Simulation summary

Q: What does PBEsol give for the (100) surface of GaAl2N3 in Cmc21 (4.7 Å film)?
A: The valence band maximum below the vacuum level is 5.51 eV.

Task: estimate the LDA result for a free-standing 2D crystal of Zr$_{2}$N$_{2}$ClBr in R3m (2 layers) (remark: doubtful).
Answer: valence band maximum below the vacuum level 6.83 eV

Q: What does PBEsol give for the (010) face of ordered Cd$_{0.25}$Zn$_{0.75}$O in Cm (6.6 Å film)?
A: The valence band maximum below the vacuum level is 6.01 eV.

Task: estimate the PBE result for the (11$\bar{2}$0) face of ordered Si$_{0.5}$Ge$_{0.25}$Sn$_{0.25}$ in P3m1 (6.2 Å film, hydrogen-capped).
Answer: valence band maximum below the vacuum level 5.09 eV

Q: What does PBEsol give for the (11$\bar{2}$0) face of In$_{4}$GaPAs$_{4}$ in R3m (8.4 Å film)?
A: The valence band maximum below the vacuum level is 5.01 eV.

Q: What does PBE give for the (11$\bar{2}$0) face of Zn$_{3}$SSe$_{2}$ in P3m1 (8.0 Å film)?
A: The valence band maximum below the vacuum level is 5.84 eV.

Task: estimate the HSE06 result for the (110) face of chalcopyrite CuGaSe$_{2}$ in I$\bar{4}$2d (8.0 Å film).
Answer: valence band maximum below the vacuum level 5.87 eV

Q: What does WC give for the (10$\bar{1}$0) face of cinnabar-type HgTe (5.5 Å film)?
A: The valence band maximum below the vacuum level is 4.04 eV.
Experiment gives HgTe (F-43m) an ionisation energy of 5.5 eV (photoelectric threshold).

Task: estimate the rSCAN result for the (11$\bar{2}$0) face of BiSb in R3m (11.1 Å film).
Answer: valence band maximum below the vacuum level 4.52 eV

Q: What does HSEsol give for a sheet of WSeTe in P63mc (3 layers) (remark: doubtful)?
A: The valence band maximum below the vacuum level is 3.79 eV.

Task: estimate the PBE0@PBE result for the (110) face of tetragonal SiS$_{2}$ (9.5 Å film).
Answer: valence band maximum below the vacuum level 7.86 eV

Q: What does PBE+D3(BJ) give for the (110) surface of zinc-blende GaP in F-43m (3.9 Å film)?
A: The valence band maximum below the vacuum level is 5.49 eV.
In experiments on it, the ionisation energy is 6.01 eV ((110) face).